r²SCAN gives orthorhombic Ce1 Cu1 Hf2 N4 (space group Cmcm, No. 63) (+2.4% biaxial strain in the (001) plane) a mean atomic volume of 12.7 Å³/atom.

GGA-PBEsol predicts that orthorhombic Al8 Ni1 Ta2 Ti1 (space group Fmmm, No. 69) (Fmmm order with 80% unlike pairs) has a mean atomic volume of 15.2 Å³/atom.

mBEEF gives hexagonal Ba1 Sn1 (space group P63/mmc, No. 194) a mean atomic volume of 43.3 Å³/atom. In experiments on Ba1 Sn1 (Cmcm), the volume is 38.53 Å³/atom (diffraction).

TPSS predicts that TaRu (space group P4/mmm) (+1% biaxial strain in the (100) plane) has a mean atomic volume of 15.9 Å³/atom. In experiments on unstrained TaRu (P4/mmm), the volume is 15.37 Å³/atom (diffraction).

SG4 predicts that Co2TaSi2 (space group I4/mmm) (-1.2% biaxial strain in the (100) plane) has a mean atomic volume of 12.2 Å³/atom.

GGA-PBEsol predicts that Ti8CoZn3 (space group P4/mmm) has a mean atomic volume of 15.2 Å³/atom.

GGA-PBEsol gives orthorhombic As1 B4 N1 P2 (space group Pmm2, No. 25) a mean atomic volume of 10.5 Å³/atom.

PET-OMat-S+D3(BJ) (machine-learned potential) predicts that tetragonal Li1 Rb1 Se1 (space group P4/nmm, No. 129) (-2.4% uniaxial strain along [100]) has a mean atomic volume of 25.1 Å³/atom.